Computed values

OFR2 predicts that cubic mercury telluride (space group F-43m) has an a of 6.516 angstrom. In the lab, HgTe (F-43m) shows a = 6.462 Å (zincblende, 300 K).
SCAN gives YAB (YAB) (space group R32) a ΔH_f of -3.12 eV/atom.
r2SCAN, corrected for spin-orbit coupling predicts that cubic Bi12GeO20 (space group I23) has a theoretical smallest direct gap of 2.84 eV.
SCAN gives AlB2-type lutetium diboride a ΔH_f of -0.73 eV/atom.
BEEF-vdW gives trigonal LiSAF (space group P-31c) a C33 of 94.8 GPa, a C44 of 38.8 GPa and a C66 of 30.8 GPa.
revPBE+D3 gives hexagonal Pb3Sc5 (space group P63/mcm) a magnetic moment of 0.00 μ_B/atom.
HISS predicts that α-Hg3K2S8Sn2 (on the r2SCAN+rVV10 structure) has a theoretical bandgap energy of 2.55 eV. When it is measured, the band gap is 2.4 eV (α, orthorhombic).
rev-vdW-DF2 gives alpha-molybdenum(VI) oxide (space group Pnma) a mean atomic volume of 12.9 Å3/atom. In the lab, MoO3 (Pnma) shows a volume of 12.69 Å³/atom (diffraction).
revTPSS predicts that TiAl3-type Pt3V has a ΔH_f of -0.47 eV/atom. In experiments on it, the formation enthalpy is -110 kJ/mol (direct synthesis calorimetry at 1473 K).
hybrid DFT (HSE06) gives rock-salt lanthanum phosphide (space group Fm-3m) an a of 6.054 angstrom. Experimentally, it has a = 6.025 Å (NaCl type).
r2SCAN+D3 predicts that orthorhombic BaEu2O5Zn (space group Pnma) has a local spin moment on Eu of 5.97 μB.
r2SCAN+D3 predicts that bixbyite In2O3 (space group Ia-3) has a ΔH_f of -1.89 eV/atom. Experiment gives it a formation enthalpy of -920 kJ/mol (298 K).
DFT (PBEsol) predicts that Ni2Mo3O8 (space group P63mc) has a local spin moment on Ni of 1.37 μB. When it is measured, the ordered moment is 1.1 μB (hexagonal, polar honeycomb M2Mo3O8 type, single crystal, for Ni, 2 K, single-crystal neutron diffraction).
r2SCAN+rVV10 gives tetragonal zinc fluoride a crystal cohesive energy of 3.77 eV/atom. When it is measured, the cohesive energy is 3.63 eV per atom (heats of formation).
PET-OMATPES (a learned potential that was trained on r2SCAN), at its own relaxed structure and not DFT's gives MoPt2-type Pt2V a ΔH_f of -0.60 eV/atom. In the lab, it shows a formation enthalpy of -111.6 kJ/mol (direct synthesis calorimetry at 1473 K).
optB88-vdW gives skutterudite cobalt triarsenide a C33 of 240 GPa, a C44 of 76.1 GPa and a C66 of 76.1 GPa.